Simulation summary

Crystal & Symmetry & Case & Theory & Remark & Result & expt. \\
\hline
V3MoO6 & R3 & - & r2SCAN & doubtful & theoretical density 5.576 g/cm^3; ⟨d$_{NN}$⟩ 1.973 Å; unit-cell edge length a 4.974 Å; unit-cell edge length c 14.38 Å; ⟨d⟩ from the V site to its 6 NNs 2.016 Å & - \\
wurtzite SiC & - & starting from the wurtzite structure & Tersoff (force field) & - & ΔE (vs. Cm phase) -469.1 meV/atom & - \\
Ca2 F6 K1 Rb1 & Fm$\bar{3}$m & - & r²SCAN+D4 & - & effective mass of electrons 0.54 m₀ & - \\
Cu2 La1 & P6/mmm & (11$\bar{2}$0) plane strained biaxially by -1% & PBEsol & - & unit-cell edge length a 4.258 Å; unit-cell edge length c 3.705 Å; theoretical density 7.517 g/cm^3; ⟨d$_{NN}$⟩ 2.660 Å; minimum distance from La to its nearest neighbors 3.062 Å; maximum first-shell bond length around lanthanum 3.101 Å & unstrained Cu2 La1 (P6/mmm): a = 4.346, c = 3.807 Å (diffraction) \\
Ge1 N2 Zn1 & P2$_1$/c & - & PBEsol & - & cell volume per atom 11.9 Å^3/atom & Ge1 N2 Zn1 (Pna21): volume 11.40 Å³/atom (diffraction) \\
Ge1 O2 Zn1 & P4/nmm & - & LDA & - & hole effective mass m$_h$* harmonically averaged over directions 0.909 m₀ & - \\
Ge2 Ni3 Pd1 Si2 & Pm & (100) plane strained biaxially by +1.6% & PBE+rVV10L & doubtful & strain energy E$_s$ 4.842 meV/atom & - \\
Ag2 F9 Mn1 Tl3 & Pmc2$_1$ & - & PBE+U & - & net spin moment 0.20 Bohr magnetons per atom & - \\
N1 Ta1 & P6$_3$/mmc & (11$\bar{2}$0) plane strained biaxially by -1% & r2SCAN & - & relative change in the (11$\bar{2}$0) interplanar spacing 0.655 % & - \\
Fe2 Ta1 Ti1 & Fm$\bar{3}$m & - & PBEsol & - & cell volume per atom 13.1 Å^3/atom & - \\
Cs1 In1 Mo2 O8 & P$\bar{3}$m1 & - & SCAN & doubtful & effective mass of electrons 3.16 m₀ & - \\
Hf1 O4 Zr1 & P$\bar{4}$m2 & (001) plane strained biaxially by -0.5% & PBE & - & relative change in the (001) interplanar spacing 0.215 % & - \\
Cl4 Tl2 Zn1 & P2$_1$ & - & PBE & without LO-TO splitting & top zone-centre optical mode 294 1/cm & - \\
Ge2 Mo1 & Pnma & ε_[100] = +2.4%, uniaxial & PBEsol & - & maximum first-shell bond length around molybdenum 2.859 Å; mean transverse normal strain -0.561 % & - \\
Mo3 Se8 W1 & Pmm2 & strained +2.4% in shear between [100] and [010] & PBEsol0 & - & calculated direct band gap 2.213 eV & - \\
Ge1 Mg4 O8 Si1 & P3m1 & uniaxial [0001] strain of +1.6%, laterally clamped & PET-MAD-S 1.6 (machine-learned potential) & - & strain energy E$_s$ 2.845 meV/atom; uniaxial stress (+ tensile, − compressive) 5.293 GPa & - \\
O4 Ta1 Y1 & I4$_1$md & - & PBE & - & lowest zone-center optical phonon frequency (negative if imaginary) 75.97 1/cm & - \\
Hf1 O8 Si1 Sn2 & Cmmm & - & revPBE & - & calculated direct band gap 2.338 eV & - \\
Ga1 Ge1 O7 Sc1 Si1 & P1 & (001) plane strained biaxially by -2% & optB88-vdW & - & effective mass of electrons 0.48 m₀ & - \\
ZnCd5Te6 & P31m & +2% biaxial strain in the (0001) plane, other dimensions held & r2SCAN & - & calculated energy band gap 1.15 eV & - \\
In1 N3 Sc2 & P$\bar{3}$m1 & (0001) plane strained biaxially by +2.4% & PBE & - & lowest zone-center optical phonon frequency (negative if imaginary) 106.7 1/cm & - \\
CoFe & R-3m & - & PBEsol & - & net spin moment 2.01 Bohr magnetons per atom & CoFe (ordered CsCl type, Pm-3m): saturation moment per atom 2.5 μB (298 K, atomically ordered, approximate value) \\
Al8 Co1 Ni7 & Pmmm & - & BLYP & doubtful: it includes the strain energy of another functional's geometry & E$_{form}$ -0.60 eV atom⁻¹ & - \\
LaScGeI2 & - & sheet, on the lattice of LaYGeI2 & PBE & doubtful & E$_{vac}$ − E$_{VBM}$ 4.89 eV & - \\